orthorhombic Fe5Ir (space group #38); HSEsol (remark: doubtful); net spin moment 2.47 μ_B/atom
trigonal InYAl2N4 (space group #156), +3% biaxial strain in the (0001) plane; evGW@r²SCAN; calculated E_g 2.62 eV
Hf2MnCo3 (space group R-3m), -0.5% biaxial strain in the (0001) plane; DFT (r2SCAN) (remark: doubtful); average volume per atom 14.0 Å^3/atom
tetragonal dimolybdenum nitride; hybrid DFT (HSE06) (remark: doubtful: it includes the strain energy of another functional's geometry); ΔE_f -0.24 eV per atom [lab value: formation enthalpy = -69.61 kJ/mol (powder, 298 K, combustion calorimetry)]
orthorhombic PbLaAgS2Se (space group #63); DFT (r2SCAN); ΔE_f -1.23 eV per atom
rhombohedral Mg2Ti3GaO8 (space group #166); PBEsol+DMFT; largest lasting magnetic moment of any d shell in the paramagnetic regime 0.519 μB; max. instantaneous d moment 1.345 μB; effective mass enhancement 2.036
InGaAl3Sb5 (space group Cm), +1.6% biaxial strain in the (001) plane; PET-OMat-S+D3(BJ) (machine-learned potential); average volume per atom 30.6 Å^3/atom
niccolite (nickel arsenide), +0.75% biaxial strain in the (0001) plane; DFT (LDA); average volume per atom 13.7 Å^3/atom [lab value: unstrained NiAs (P63/mmc): volume = 14.07 Å³/atom (diffraction)]
cubic HfSi (hafnium monosilicide) (space group #216); DFT (r2SCAN); density ρ 6.226 g cm⁻³; mean nearest-neighbour distance 2.615 Å; unit-cell parameter a 6.040 Å; smallest separation between any hafnium atom and another atom 2.615 Å [lab value: HfSi (Pnma): density = 10.28 g/cm³ (X-ray)]
monoclinic AgAu7CuSn2 (space group #8), -1.5% uniaxial strain along [100]; PET-OMat-S (machine-learned potential); average volume per atom 19.2 Å^3/atom
cubic LuAuPd4 (space group #216); rev-vdW-DF2+U+SOC; density of states N(E) averaged over approximately E_F ± 0.2 eV 0.606 states/eV per atom
Sr2Bi2O7 (space group C2/m); sX-LDA; calculated E_g 2.76 eV